Simulation summary

r2SCAN+D3 run on 3R-niobium(IV) selenide finished: volume = 22.3 A^3/atom; vs measured: volume = 21.62 Å³/atom (diffraction)
r²SCAN run on CsAuTe in Pmma, no. 51 finished: volume = 41.0 A^3/atom; vs measured: volume = 39.55 Å³/atom (diffraction)
r2SCANh run on ordered Mg0.5Hg0.5S in P-4m2, no. 115 finished: volume = 24.1 A^3/atom
r²SCAN run on KPd2Hg3 in Cmcm, no. 63 finished: volume = 24.4 A^3/atom
r²SCAN run on AgVF6 in C2/m, no. 12 finished: volume = 14.4 A^3/atom
r²SCAN run on Mg3Ta2O8 in R-3m, no. 166 finished: volume = 12.0 A^3/atom
r²SCAN run on ErY3Ti4Si2O18 in P21 finished: volume = 11.8 A^3/atom
HSE06+D3 run on BiGaS3 in Ama2, no. 40 finished: volume = 24.4 A^3/atom